{"formula": "Pb3ZrNb2O9", "sg": "Pmm2", "xc": "PBE", "volume [Å³/atom]": 14.1}
{"formula": "In₂GaSbN₄", "sg": "Cm", "xc": "PBE", "density of states within about 0.2 eV of the Fermi level [states/eV per atom]": 0.104}
{"formula": "Sc5YN6", "sg": "C2/m", "xc": "MACE-MPA-0 (machine-learned potential)", "volume [Å³/atom]": 12.1}
{"formula": "Mn₂SbCl", "sg": "P4mm", "xc": "rev-vdW-DF2", "volume [Å³/atom]": 22.4}
{"formula": "CoNi₂Ge₆", "sg": "Immm", "xc": "PET-OMat-S (machine-learned potential)", "volume [Å³/atom]": 15.3}
{"formula": "Sr₂TiRuO₆", "sg": "I4/m", "case": "+1.5% uniaxial deformation along [001]", "xc": "PBEsol", "volume [Å³/atom]": 11.9}
{"formula": "B2 CoFe", "case": "-3% biaxial strain parallel to (001), zero out-of-plane strain", "xc": "PBEsol", "mean distance to the nearest neighbour [Å]": 2.376, "shortest distance from Fe to its first shell of neighbours [Å]": 2.376, "longest distance from Fe to its first shell of neighbours [Å]": 2.376}
{"formula": "rutile GeO2", "sg": "P42/mnm", "case": "+0.75% uniaxial strain along [001]", "xc": "LDA", "energy relative to the unstrained cell [meV/atom]": 0.690, "uniaxial stress, positive in tension [GPa]": 3.226}
{"formula": "KHfPBr₂", "sg": "P6̄m2", "xc": "GW (G₀W₀@LDA)", "calculated band gap [eV]": 1.77}
{"formula": "hexagonal lanthanum(III) chloride", "sg": "P6₃/m", "case": "+1.2% equibiaxial strain in (0001)", "xc": "HSE06@PBE", "calculated band gap [eV]": 6.49, "experiment": "unstrained LaCl3 (P63/m): band gap = 7.0 eV"}
{"formula": "In₂GaAs₃", "sg": "P3m1", "case": "+4.5% equibiaxial strain in (0001)", "xc": "PBE", "lowest optical phonon at the zone centre (negative if imaginary) [cm⁻¹]": 40.12}
{"formula": "Zr₃N", "sg": "P6₃22", "xc": "AM05", "remark": "doubtful: it includes the strain energy of another functional's geometry", "energy of formation [eV/atom]": -0.99}
{"formula": "α-quartz silicon dioxide", "sg": "P3₂21", "case": "+3% [11̄00] uniaxial strain, lateral dimensions fixed", "xc": "PBEsol", "remark": "without LO-TO splitting", "top optical phonon [cm-1]": 1145, "experiment": "unstrained SiO2 (P3221): highest zone-centre phonon = 1157 cm⁻¹ (1.5 K, infrared reflectivity fit)"}
{"formula": "WMoO6", "sg": "Fm-3m", "case": "+1.2% biaxial strain in the (001) plane", "xc": "PBE", "energy relative to the unstrained cell [meV/atom]": 4.188, "mean in-plane stress, positive in tension [GPa]": 6.122}
{"formula": "Ga₂SeS", "sg": "R3m", "xc": "PET-OMat-S+D3(BJ) (machine-learned potential)", "energy of formation [eV/atom]": -0.63}
{"formula": "BaAuInAs₂", "sg": "P3m1", "case": "+3% [0001] uniaxial strain, lateral dimensions fixed", "xc": "PBEsol", "energy relative to the unstrained cell [meV/atom]": 4.860, "uniaxial stress, positive in tension [GPa]": 2.019}
{"formula": "MgZnSSe", "sg": "P3m1", "case": "-1.5% biaxial strain in the (0001) plane", "xc": "PBE", "volume [Å³/atom]": 22.9}
{"formula": "Ti₂HgN₂", "sg": "P4mm", "xc": "revPBE", "density of states within about 0.2 eV of the Fermi level [states/eV per atom]": 0.513}
{"formula": "wurtzite cadmium telluride", "xc": "PBEsol", "lowest optical phonon at the zone centre (negative if imaginary) [cm⁻¹]": 26.97}
{"formula": "Ba₂Ag₂PSb", "sg": "P6̄m2", "xc": "MS2", "remark": "doubtful: it includes the strain energy of another functional's geometry", "energy of formation [eV/atom]": -0.74}
{"formula": "BST50 (BaSrTi₂O₆)", "sg": "Amm2", "case": "+1.5% [001] uniaxial strain, lateral dimensions fixed", "xc": "PET-MAD-S 1.6 (machine-learned potential)", "energy relative to the unstrained cell [meV/atom]": 1.247, "uniaxial stress, positive in tension [GPa]": 1.947}
{"formula": "Sn₂ZrTiO₆", "sg": "P4mm", "xc": "mBJ", "calculated band gap [eV]": 1.52}
{"formula": "Sn₂Ge₂SSe₃", "sg": "Pm", "case": "[001]–[100] shear strain: +0.75%", "xc": "rVV10", "hole mass (harmonic mean over directions) [m_e]": 0.706, "energy relative to the unstrained cell [meV/atom]": 0.064, "shear stress [GPa]": 0.103}
{"formula": "CdSb₂", "sg": "Pna2₁", "xc": "r2SCAN", "lowest optical phonon at the zone centre (negative if imaginary) [cm⁻¹]": 30.84}